CdTe, (111) biaxial strain, ε = +1%
functional: WC
elastic strain energy: 1.390 meV/atom
average in-plane stress (tensile positive): 0.727 GPa

Sr2AlNbO6 (No. 87)
functional: SCAN
remark: doubtful
atomic volume: 12 A^3/atom

Mg2EuAs2 (No. 164), biaxially strained by -1.5% in the (0001) plane, cell otherwise fixed
functional: HSE06
maximum atom-resolved spin moment: 6.963 μB
elastic strain energy: 4.926 meV/atom
average in-plane stress (tensile positive): -2.205 GPa

hexagonal MnCoGe (No. 194), (10-10) biaxial strain, ε = +2.4%
functional: PBEsol+SOC
DOS near EF (about ±0.2 eV): 0.876 states/eV per atom
maximum atom-resolved spin moment: 3.087 μB
maximum on-site orbital magnetic moment (absolute value): 0.018 μB
expt.: MnCoGe (hexagonal Ni2In-type, P63/mmc): ordered moment = 2.4 μB (for Mn, NMR)

CuGa3P2S2 (No. 115)
functional: PBEsol
E_f: -0.5 eV per atom

Rb2CuBr3Cl (No. 38)
functional: MS-B86bl
remark: not the ground state; doubtful
orientationally averaged effective hole mass (harmonic average): 1.848 mₑ

RbNbS3 (No. 38)
functional: PET-OMAD-S (machine-learned potential)
lowest optical-branch frequency at the BZ center (negative for an imaginary mode): 82.58 1/cm

GaSb (No. 166)
functional: HSE06
remark: doubtful: it includes the strain energy of another functional's geometry
ΔE relative to the ZB phase: 90.80 meV/atom

Ga5AlP4Bi2 (No. 25)
functional: PET-OMat-S (machine-learned potential)
lowest optical-branch frequency at the BZ center (negative for an imaginary mode): 36.75 1/cm
mean κ_lat (T = 300 K): 6.153 W/(m K)
κl,avg (300 K, no isotope scattering): 6.202 W/(m K)

Ni3Si (No. 221), uniaxial strain ε = -1% along [110]
functional: r2SCAN-L
atomic volume: 11 A^3/atom

SiO2 (No. 164)
functional: r2SCAN+rVV10
atomic volume: 9 A^3/atom
expt.: SiO2 (P3221): volume = 12.57 Å³/atom (diffraction)

LiMoOsAl (No. 216), (001) biaxial strain, ε = -1.2%
functional: r2SCAN
remark: without LO-TO splitting
highest optical phonon frequency at Γ: 482 1/cm

FeIn3 (No. 136)
functional: HISS
remark: doubtful: a missing or small moment may come from starting with too little spin, or none
calculated bandgap energy: 0.3 eV

MgSnPbTe3 (No. 44)
functional: r2SCAN
electron effective mass m*: 0.23 mₑ

VMoN (No. 129), at the lattice parameters of TaMoN
functional: optB88-vdW
DOS near EF (about ±0.2 eV): 0.795 states/eV per atom

InAlPAs (No. 25), (010) biaxial strain, ε = -1.2%
functional: PBEsol
elastic strain energy: 2.956 meV/atom
average in-plane stress (tensile positive): -1.645 GPa